First-principles data

- Bi5O7F [P-1]: HSE computed Eg (direct) 3.79 eV, computed Eg (with SOC) 3.48 eV, computed minimum vertical band gap in the presence of SOC 3.58 eV
- Ca8Fe5Al3O20 [P1]: r²SCAN+U hole effective mass along the c axis 1.0 m0, m*h,a 15 m0
- C24H16Cl2CuN2O4 [P-1]: r²SCAN+rVV10 45 component of the elastic stiffness tensor in Voigt notation 4.9 GPa, 46 component of the elastic stiffness tensor in Voigt notation 3.3 GPa, 56 component of the elastic stiffness tensor in Voigt notation 3.5 GPa
- NbSeO5 [P1]: r²SCAN+rVV10 average Bader volume of Nb 9.5 Å3, average Bader volume of Se 11.1 Å3, average Bader volume of O 14.9 Å3
- Ca3(BO3)P [P63/mmc]: r²SCAN shifted to the HSE06 gap refractive index n (λ → ∞) 2.16, clamped-ion dielectric permittivity ε(∞) 4.67, real part of the complex refractive index at 589 nm 2.31, optical anisotropy Δn in the long-wavelength limit 0.109, birefringence at a wavelength of 589 nm 0.164, Abbe's number 9.8
- Y3IrGa5 [P-62m]: r²SCAN gallium 4p occupation number per atom 2.3, gallium 4p band centre (filled states only, Fermi level at zero) -2.68 eV
- K2Nb3O5Cl7 [C2/c]: r²SCAN shifted to the HSE06 gap refractive index n (λ → ∞) 1.94, clamped-ion dielectric permittivity ε(∞) 3.78, real part of the complex refractive index at 589 nm 2.02, optical anisotropy Δn in the long-wavelength limit 0.066, birefringence at a wavelength of 589 nm 0.090, Abbe's number 16
- LaNiZn [C2/m]: r²SCAN interband ε2 at 3 eV 14, interband ε2 at 5 eV 5.4
- MnHfV2O6 [P1]: r²SCAN+U principal component of the electric field gradient at the manganese site 3.60 ×10²¹ V/m², ηQ(Mn) 0.10, magnitude of CQ(Mn) 28.7 MHz, highest zero-field quadrupole resonance frequency of the Mn nuclei 8.60 MHz, principal component of the electric field gradient at the hafnium site 19.1 ×10²¹ V/m², ηQ(Hf) 0.12
- Ho4N2S3 [C2/m]: HSE (remark: 4f levels left out) computed band gap 2.3 eV
- Ba2(CN2)BrCl [Cm]: r²SCAN+rVV10 pressure coefficient of the band gap dE_g/dP 90.7 meV/GPa, computed hydrostatic deformation potential of the gap (dE_g/dlnV) -3.40 eV, bulk modulus (K) 37.5 GPa
- CaPtGeO6 [P-31c]: r²SCAN principal component of the electric field gradient at the calcium site -2.24 ×10²¹ V/m², ηQ(Ca) 0.00, magnitude of CQ(Ca) 2.21 MHz, highest zero-field quadrupole resonance frequency of the Ca nuclei 0.473 MHz, principal component of the electric field gradient at the germanium site 2.68 ×10²¹ V/m², ηQ(Ge) 0.00
- Sr2MgNi3As4 [P-4m2]: r²SCAN CIE L* 57, CIELAB a* 10, b* (CIELAB color) -13, chroma (C*ab) 16
- Ti2NiAl3 [P63/mmc]: r²SCAN log-log slope of magnetic moment versus volume 1.28, bulk modulus (K) 133 GPa
- Au3SbS3 [P21/c]: r²SCAN+rVV10 ΔEf -0.1 eV per atom
- BaRhZn2Ge [P4/mmm]: r²SCAN magnitude of CQ(Ge) 99.2 MHz, highest zero-field quadrupole resonance frequency of the Ge nuclei 16.5 MHz
- Rb5LaMo4O16 [P2/m]: r²SCAN ΔEf -2.4 eV per atom
- LaNiSi [P63/mmc]: r²SCAN reflectivity (450 nm) 45 %, reflectivity (550 nm) 48 %, reflectivity (633 nm) 45 %, reflectivity (650 nm) 46 %
- ScCuAuAl [F-43m]: r²SCAN volume 16 Å³ per atom
- AgCoMnCl6 [P-31c]: r²SCAN+U silver 4d occupation number per atom 9.7, silver 4d band centre (filled states only, Fermi level at zero) -2.56 eV, cobalt 3d occupation number per atom 7.2, cobalt 3d band centre (filled states only, Fermi level at zero) -3.57 eV, manganese 3d occupation number per atom 5.1, manganese 3d band centre (filled states only, Fermi level at zero) -3.56 eV
- Sr2Cu2ZrS5 [C2/m]: r²SCAN shifted to the HSE06 gap refractive index at 589 nm for light polarized at 13° to a 2.63, refractive index nb at 589 nm 2.93, principal refractive index at 589 nm (axis inclined 13° to c) 3.19
- LaFe2Ge2 [I4/mmm]: r²SCAN principal component of the electric field gradient at the germanium site 9.29 ×10²¹ V/m², ηQ(Ge) 0.00, magnitude of CQ(Ge) 44.0 MHz, highest zero-field quadrupole resonance frequency of the Ge nuclei 7.34 MHz
- Zr2RuSi2 [C2/m]: r²SCAN average Bader volume of Zr 14.9 Å3, average Bader volume of Ru 19.5 Å3, average Bader volume of Si 17.8 Å3
- Y5Sc4Ir4 [I4/m]: r²SCAN ΔEf -0.7 eV per atom
- BaPdCuAl5 [Imm2]: r²SCAN average interband ε₂ between 800 and 2500 nm 28
- C20H12N2O8 [P-1]: r²SCAN+rVV10 volume 10 Å³ per atom; vs experiment: volume = 10.38 Å³/atom (296 K, diffraction)
- Ni2IrAu [P4/mmm]: r²SCAN CIE L* 87, CIELAB a* 2, b* (CIELAB color) 5, chroma (C*ab) 5
- SrCa3Ge2 [Pmc21]: r²SCAN shifted to the HSE06 gap refractive index n (λ → ∞) 3.56, clamped-ion dielectric permittivity ε(∞) 12.7, real part of the complex refractive index at 589 nm 4.77, optical anisotropy Δn in the long-wavelength limit 0.073, birefringence at a wavelength of 589 nm 0.886, photon energy at which the direct absorption coefficient reaches 1 μm⁻¹ 0.97 eV
- K2Zr2O5 [Pnna]: r²SCAN shifted to the HSE06 gap photon energy at which the direct absorption coefficient reaches 1 μm⁻¹ 5.80 eV, computed blueshift of the absorption onset from the bandgap 0.18 eV, photon energy at which the direct absorption coefficient reaches 10 μm⁻¹ 6.15 eV, direct optical absorption coefficient α at λ = 589 nm 0.00 per μm, limiting efficiency of a 0.5-micrometre-thick solar cell based on the direct absorption spectrum 0.0 %
- inverse weberite MnVF5·2H2O: HSE computed Eg (direct) 3.55 eV
- MgAg12In3 [P4/mmm]: r²SCAN silver 4d occupation number per atom 9.8, silver 4d band centre (filled states only, Fermi level at zero) -5.11 eV, indium 5s occupation number per atom 1.4, indium 5s band centre (filled states only, Fermi level at zero) -5.94 eV, indium 5p occupation number per atom 2.6, indium 5p band centre (filled states only, Fermi level at zero) -3.33 eV
- Ag2Zn2F7 [P-1]: r²SCAN modulus of rigidity 16.6 GPa, E-modulus 40.6 GPa, ν 0.22, volumetric mass density 5.10 g/cm3, bulk modulus (K) 13.7 GPa, universal elastic anisotropy (AU) 4.4